## WC-type NbN
CHGNet 0.3.0 (machine-learned potential) results
average volume per atom: 11 Å3/atom
lab value: volume = 10.44 Å³/atom (diffraction)

## C10H14O4Pt in No. 2, under 4 GPa pressure
PET-OMAD-S+D3(BJ) (machine-learned potential) results
average volume per atom: 7 Å3/atom
lab value: C10H14O4Pt (P-1) at ambient pressure: volume = 9.54 Å³/atom (200 K, diffraction)

## KTlCa2Br6 in R3
r²SCAN results
average volume per atom: 35 Å3/atom

## GaAl4NP4 in No. 44
GGA-PBEsol results
average volume per atom: 18 Å3/atom

## ScBiSn2Se2S3 in No. 8
PET-OMat-S (machine-learned potential) results
average volume per atom: 27 Å3/atom

## TiMgN2 in No. 122
r²SCAN results
average volume per atom: 12 Å3/atom

## Sn4Si9C in Cm, -0.8% uniaxial strain along [001]
HSE results
average volume per atom: 21 Å3/atom

## Zr3Pd5 in P4/mmm, +1.5% uniaxial strain along [110]
GGA-PBEsol results
average volume per atom: 17 Å3/atom

## CuIrTi2Hf2 in No. 123, biaxial ε_∥ = -1.2%, (001) plane
GGA-PBEsol results
average volume per atom: 16 Å3/atom

## Sn4La3Ge2 in No. 12
HSE results
average volume per atom: 28 Å3/atom

## Ga3PBi2 in No. 123
r²SCAN results
average volume per atom: 23 Å3/atom

## ScTiRuIn in P4mm
PET-MAD-S 1.6 (machine-learned potential) results
average volume per atom: 18 Å3/atom

## cubic perovskite NbCaO3 in No. 221
PET-OMat-S (machine-learned potential) results
average volume per atom: 13 Å3/atom

## La4Co4AlGa in C2
HSEsol results
average volume per atom: 20 Å3/atom

## AlKSe2 in No. 140, biaxial ε_∥ = +2.4%, (001) plane
GGA-PBEsol results
average volume per atom: 26 Å3/atom

## MgCaRb2Sb2 in No. 115
PET-OMat-S+D3(BJ) (machine-learned potential) results
average volume per atom: 36 Å3/atom

## Ba6SSe3Te2 in No. 12, biaxial ε_∥ = -0.8%, (100) plane
GGA-PBEsol results
average volume per atom: 36 Å3/atom

## Sc2N in No. 186
GGA-PBEsol results
average volume per atom: 16 Å3/atom

## Ag6AuPtSc4 in No. 107
vdW-DF3-opt1 results
average volume per atom: 18 Å3/atom

## CS2 in No. 205, biaxial ε_∥ = -1.6%, (001) plane
SevenNet-l3i5+D3(BJ) (machine-learned potential) results
average volume per atom: 26 Å3/atom

## LaZn2GaAl in Imm2, +0.5% biaxial strain in the (001) plane
MACE-MPA-0 (machine-learned potential) results
average volume per atom: 20 Å3/atom

## Bi2Te3 in R-3m, at 3 GPa
PET-OMAD-S (machine-learned potential) results
average volume per atom: 30 Å3/atom
lab value: Bi2Te3 (R-3m) at ambient pressure: volume = 33.95 Å³/atom (diffraction)

## Sn4CdSe5 in No. 87, biaxial ε_∥ = +0.75%, (001) plane
rMS-RPBEl results
remark: doubtful: the cells may differ in a second way, such as a distortion that only some of them made, so their differences needn't come from the stated change
average volume per atom: 27 Å3/atom

## HfNiSi2 in Cmcm
r2SCAN+rVV10 results
average volume per atom: 14 Å3/atom